Computed values

LaNiSi2 (Cmcm)
functional: r2SCAN
bulk modulus: 115 GPa

BiNbO4 (P-1)
functional: r2SCAN
r2SCAN Boltzmann-transport lattice thermal conductivity κ_l along the best-conducting direction at 300 K: 2.07 W/(m K)

Cu2AlSe3 (Cc)
functional: r2SCAN
volume per atom: 21.2 Å^3/atom

intermetallic CaZnGa (#44)
functional: linear response in r2SCAN
λ_e-ph: 0.344

Sc4SbTe3 (P63/mmc), (10-12) surface
functional: r2SCAN+rVV10
electron work function: 3.41 eV

cuprite (red copper oxide)
functional: strained cells' stresses (r2SCAN)
longitudinal modulus used as AMSET input: 137 GPa

ScHfN (P3m1)
functional: PBEsol
E_f: -1.33 eV atom⁻¹

orthorhombic indium(III) tungstate
functional: r2SCAN
volume per atom: 18.7 Å^3/atom
observed: volume = 18.38 Å³/atom (diffraction)

Zr3Mn4Ge4 (Immm)
functional: r2SCAN
max. atomic moment: 3.29 μB
magnetic polarization J: 0.00 T
absolute value of the spin polarization at E_F: 0.00 %
energy of the lowest non-ferromagnetic order relative to the ferromagnetic state: -79 meV per magnetic atom

titanium zinc boride Ti3ZnB4 (#47), (001) face
functional: r2SCAN
electron work function: 4.20 eV

wurtzite magnesium telluride
functional: DD-RSH-CAM with spin-orbit coupling
calculated energy gap: 3.79 eV
observed: band gap = 3.49 eV (β, wurtzite, direct)

stannite Cu2BeSnS4
functional: r2SCAN
bulk modulus: 83 GPa

antiperovskite Er3TlC(110)
functional: PBEsol
electron work function: 2.52 eV

YRe2SiC (#62)
functional: anisotropic Eliashberg theory in r2SCAN
Tc within anisotropic Migdal-Eliashberg theory at the r2SCAN level: 0.0 K

intermetallic YPt7Al2(001) (#139)
functional: r2SCAN+rVV10
E_surf: 2.19 J/m^2

KAlMo2O8 (P-3m1)
functional: r2SCAN with independent particles and HSE06's gap, at 589 nm
Δn at 589 nm (for hν < direct E_g): 0.037
real part of the refractive index at 589 nm (provided the direct gap exceeds the photon energy): 1.85

CuAu-type InGaAs2
functional: Boltzmann equation in r2SCAN+rVV10
proportion of κ_L due to wave-like phonon tunnelling at 300 K (Boltzmann equation, r2SCAN): 0.25 %
max/min LTC anisotropy at 300 K (DFT-r2SCAN + BTE): 1.14
r2SCAN BTE phonon thermal conductivity κ_ph in the direction of poorest heat conduction at 300 K: 19.13 W/(m K)
mean phonon Γ/ω at 300 K (r2SCAN BTE): 0.83 %
isotropically averaged lattice contribution to the thermal conductivity at 300 K (vdW-corrected r2SCAN): 20.9 W/(m K)
observed: In0.5Ga0.5As (alloy, F-43m): thermal conductivity = 0.05 W/(cm K) (polycrystal, lattice part, minimum of the alloy series)

barium iron tungsten oxide Ba3Fe2WO9 (#194)
functional: r2SCAN+U
total magnetic moment per atom: 0.00 μ_B/atom

Ca2Ge3O8 (#12), element: O, hole: whole
functional: r2SCAN, with a whole hole
O K-edge energy at the first inflection point (full core hole): 533.0 eV
photon energy of the first O K-edge NEXAFS peak (FCH): 533.6 eV
X-ray absorption cross section at the first maximum of the oxygen K edge in the full-core-hole approximation: 1.212 Mb
position of the most intense feature in the oxygen K-edge spectrum calculated with a full 1s hole: 533.6 eV

Al4SiC4 (P63mc)
functional: vdW-DF-cx
volume per atom: 11.3 Å^3/atom
observed: volume = 11.20 Å³/atom (298 K, diffraction)

Ba3SrZn2W2O12 (#160)
functional: r2SCAN with the gap of HSE06, with independent particles
highest principal refractive index n_max (633 nm): 2.15

intermetallic Na5Sn2 (#166)
functional: r2SCAN+rVV10
modulus of elasticity in shear: 12 GPa
elastic modulus: 31 GPa

K2WO4 (potassium orthotungstate) (#12), (100) face
functional: r2SCAN
E_surf: 0.28 J/m^2

V3Co (Pm-3n), (111) surface, no spin
functional: r2SCAN
E_surf: 3.28 J/m^2